At the r²SCAN level, a S-on-N substitution (site 2 of 6) in YScInN$_3$ [Cm] (1 in 12) shows a cell length a of 17.43 Å, a cell length b of 3.377 Å, a lattice constant c of 5.863 Å, a mean distance between the dopant and its 6 nearest neighbours of 2.537 Å and a relative variation of the volume per atom of 4.275 %. At the GGA-PBEsol level, Si substituting for Ge in beta-Ge3N4 [P63/m] (1 in 12) shows a cell length a of 8.011 Å, a lattice constant c of 3.068 Å, a mean distance between the dopant and its 4 nearest neighbours of 1.751 Å and a relative variation of the volume per atom of -1.347 %. At the GGA-PBEsol level, CoMn [R-3m] (remark: doubtful) shows a cell length a of 2.422 Å, a lattice constant c of 12.00 Å, a calculated density of 9.304 g/cm3, an average nearest-neighbour interatomic distance of 2.422 Å and a min. internuclear distance of 2.422 Å. According to GGA-PBEsol, HT-clinoenstatite MgSiO$_3$ has a cell length a of 10.09 Å, a cell length b of 8.729 Å, a lattice constant c of 5.321 Å and an angle between the a and c axes of the conventional cell of 112.5 °. According to r²SCAN, Fe substituting for Ti (site 1 of 4) in Hf2Ti4C3N3 [Cm] (25% Fe) has a cell length a of 15.82 Å, a cell length b of 3.106 Å, a lattice constant c of 5.362 Å, a mean distance between the dopant and its 6 nearest neighbours of 2.151 Å and a relative variation of the volume per atom of -2.393 %. Experimentally, H12CrN4Cl2I (C2/m) has a = 9.877, b = 8.497, c = 6.047 Å (crystal structure refinement, on the paper's own axes). At the GGA-PBEsol level, H$_{12}$CrN$_4$Cl$_2$I [C2/m] shows a cell length a of 9.132 Å, a cell length b of 7.988 Å and a lattice constant c of 7.713 Å. At the GGA-PBEsol level, La$_3$In$_4$Cl [I4/mcm] shows a cell length a of 8.623 Å, a lattice constant c of 11.64 Å, a calculated density of 6.993 g/cm3, an average nearest-neighbour interatomic distance of 2.977 Å and a Cl–neighbour distance averaged over the 6 closest atoms of 3.130 Å. At the GGA-PBEsol level, NbW$_3$Ti$_2$C$_6$ [C2/m] shows a cell length a of 5.311 Å, a cell length b of 9.197 Å, a lattice constant c of 5.322 Å, a calculated density of 11.01 g/cm3, an average nearest-neighbour interatomic distance of 2.151 Å and an angle between the a and c axes of the conventional cell of 109.5 °.